| Compound | Space group | Case | lab value | Method | Remark | Result |
|---|---|---|---|---|---|---|
| LuScTa2O8 | Cm | - | - | SevenNet-0 (machine-learned potential) | - | speed of sound (shear waves, polycrystal) 2.618 km s⁻¹; Debye temperature from elastic wave velocities 359.9 K |
| Al3As2Sb | Imm2 | (010) surface, 18.8 Å film | - | DFT (PBE) | - | surface formation energy 0.70 J m⁻² |
| GeSi(11-20) | No. 166 | d_slab = 7.9 Å, hydrogen termination | - | DFT (PBEsol) | - | slab thickness between the outermost non-H nuclei 5.953 angstrom; d_min (non-H atoms only) 2.352 angstrom |
| PdRuSi4 | No. 166 | - | - | DFT (PBE) | - | electronic DOS in a window of about ±0.4 eV centered on the Fermi energy 0.351 states/eV per atom |
| 3R-NbS2 | No. 160 | atomically thin sheet, 2L | - | PBE+D3(BJ) | doubtful: the result may have an error that comes from the set-up or the analysis | WF 6.10 eV |
| HfTa3C4 | R-3m | P substituting for C (next to 2 Hf and 4 Ta), under +3% of biaxial strain in the (111) plane, 1 in 16 | - | DFT (PBE) | - | substitution energy E_sub 1.07 eV |
| Ta2WCN2 | Amm2 | (010) surface, 4.4 Å film | - | DFT (PBEsol) | - | WF 4.10 eV |
| Ru | Fm-3m | Zn substituting for Ru, 1 in 27 | - | DFT (r2SCAN) | - | substitution energy E_sub -0.08 eV |
| O4TiZr(100) | No. 51 | d_slab = 7.8 Å | - | DFT (PBEsol) | - | VBM depth below vacuum 6.71 eV |
| B1 SbY(110) | - | d_slab = 6.5 Å | - | optB88-vdW | - | surface formation energy 1.30 J m⁻² |
| AlGa4Sb5 | No. 8 | neutral v_Sb (site 5 of 5), 30-atom supercell, referenced to the pure elements | - | DFT (r2SCAN) | doubtful: it includes the strain energy of another functional's geometry | defect formation enthalpy ΔH_f 3.92 eV |
| PdSn4 | - | slab cut parallel to the (110) plane, thickness ≈ 8 Å | - | BLYP | - | WF 3.90 eV |
| AuO2Sc(10-10) | No. 194 | d_slab = 11.2 Å | - | DFT (PBEsol) | - | VBM depth below vacuum 5.20 eV |
| rhombohedral BiI3 | - | atomically thin sheet, 1 ML | BiI3 (R-3): ionisation energy 6.3 eV (film, ultraviolet photoelectron spectroscopy) | PBEsol+D3(BJ) | - | VBM depth below vacuum 6.49 eV |
| ilmenite MgO3Ti | - | - | band gap 3.7 eV (geikielite) | DFT (PBEsol) | - | theoretical E_g (direct) 3.648 eV |
| MnFe2 | P-3m1 | (0001) surface, 4.8 Å film | - | DFT (PBE) | - | electronic DOS in a window of about ±0.2 eV centered on the Fermi energy 0.976 states/eV per atom; degree of spin polarisation around E_F -16.79 %; max. atomic spin moment m_s 2.783 μB |